Simulation summary

In experiments on LiIO3 (P63), the formation enthalpy is -120.31 kcal/mol (298 K). When alpha-LiIO₃ is calculated with DFT (PBEsol), the enthalpy of formation is -1.08 eV/atom.
As measured, unstrained WS2 (layer-type, P63/mmc) has a band gap of 1.35 eV. When WS₂ in P6₃/mmc ((0001) in-plane biaxial strain of -2%) is calculated with PBE0, the theoretical band gap is 2.14 eV.
When ordered CdSe₀.₅Te₀.₅ in P3m1 ((0001) in-plane biaxial strain of +0.8%) is calculated with PBE+D3 (remark: without LO-TO splitting), the top zone-centre optical mode is 175 cm-1.
When SrSnS3 in R3m is calculated with HSE06@PBE, the theoretical band gap is 0.66 eV.
In the lab, unstrained ZnCr2O4 (Fd-3m) shows a volume of 10.32 Å³/atom (298 K, diffraction). We ran DFT (PBEsol) on ZnCr₂O₄ in Fd3̄m ((001) in-plane biaxial strain of +1.2%) (remark: not the ground state) and found that its atomic volume is 10.3 Å³/atom.
When ScAl2 (Fd-3m) is measured, the formation enthalpy is -141.6 kJ/mol (reaction calorimetry). We ran RPBE on C15 ScAl₂ in Fd3̄m (remark: doubtful: it includes the strain energy of another functional's geometry) and found that its enthalpy of formation is -0.48 eV/atom.
Measurements on unstrained BaSi2 (P6/mmm) find a = 4.39, c = 4.83 Å (diffraction). Measurements on unstrained BaSi2 (orthorhombic BaSi2 type, Pnma) find a density of 3.54 g/cm³. When BaSi2 in P6/mmm (+0.5% uniaxial strain along [1-100]) is calculated with DFT (PBEsol), the a-axis lattice constant is 4.114 angstrom, the cell length c is 5.011 angstrom, the volumetric mass density is 4.394 g/cm³, the average nearest-neighbor distance is 2.728 angstrom, the minimum distance from Ba to its nearest neighbors is 3.444 angstrom and the longest Ba bond length in the first coordination shell is 3.458 angstrom.
We ran DFT (PBEsol) on KScTi₂O₆ in Amm2 and found that its atomic volume is 11.7 Å³/atom.